compound, symmetry, theory, volume [Å3/atom], measured
Cu1 Ga3 Pd4 Sr2, "P-4m2, #115", DFT (r2SCAN), 19.6, -
Bi4 Ca3 Sc2, "C2/m, #12", r²SCAN+rVV10, 30.6, -
Cu1 O3 Se1, "C2/m, #12", r²SCAN+U+rVV10, 13.4, Cu1 O3 Se1 (P-1): volume = 13.20 Å³/atom (diffraction)
Am2 Ba3 O7, "I4/mmm, #139", DFT (r2SCAN), 17.9, -
C11H18N4S3, "P2_1, #4", r²SCAN+rVV10, 9.4, -
Br6 In2 Rb1 U1, "R3, #146", r²SCAN+U, 41.2, -
Cr1 Ti2, "Cmcm, #63", DFT (r2SCAN), 16.4, -
Cl6 Cu1 Pt1, "C2/m, #12", r²SCAN+rVV10, 22.0, -
ScAm2TaO7, Imma, DFT (r2SCAN), 13.2, -
Cl14 Cs1 Hf1, "P1, #1", r²SCAN+rVV10, 30.2, -
Fr2KGdAt6, Fm-3m, r²SCAN+rVV10, 53.4, -
GdCo2Si2, I4/mmm, DFT (r2SCAN), 14.6, -
Cl8 K1 Ta1 Tl2, "P-1, #2", r²SCAN+rVV10, 29.8, -
Cl6 H5 Ir1 O2, "C2/c, #15", r²SCAN+rVV10, 15.7, -
B5H11, P21/c, r²SCAN+rVV10, 8.5, -
Ge13 Rh4 Tb3, "Pm-3n, #223", DFT (r2SCAN), 18.0, -
Mg3 Ni2 Sn1, "Fd-3m, #227", DFT (r2SCAN), 16.9, -
Cd1 Cs1 Gd1 S3, "Cmcm, #63", r²SCAN+rVV10, 28.6, -
As4 Mn1 Pt3 Sr2, "P-4m2, #115", DFT (r2SCAN), 20.1, -
Ba1 Bi2 Zr1, "R-3m, #166", r²SCAN+rVV10, 34.0, -
C4H4KN3O5, "P2_1/c, #14", r²SCAN+rVV10, 10.6, "volume = 11.17 Å³/atom (298 K, diffraction)"
Ac2O2Se, P-3m1, DFT (r2SCAN), 23.1, -
In2Ga3Bi, C2/m, DFT (r2SCAN), 25.6, -
Ca6 Ga5 Mg1, "Cmmm, #65", DFT (r2SCAN), 25.1, -
Br3 Cs1 Na1 Tl1, "P2_1/m, #11", r²SCAN+rVV10, 35.2, -
Cu1 Hf1 S3 Sn1, "Pmma, #51", r²SCAN+rVV10, 21.1, -
Bi1 Mg1 P1 Sr2, "Cmc2_1, #36", r²SCAN+rVV10, 30.2, -
Sr3Ir2O7, P2/c, DFT (r2SCAN), 13.2, -
Ga1 Ir1 Rh6, "P4/mmm, #123", DFT (r2SCAN), 13.8, -
Fe1 La3 O6, "Cmc2_1, #36", r²SCAN+U, 15.9, -
Au1 P1, "Imma, #74", DFT (r2SCAN), 22.8, -
C13H8I2O, "Ccc2, #37", r²SCAN+rVV10, 12.4, "volume = 13.20 Å³/atom (295 K, diffraction)"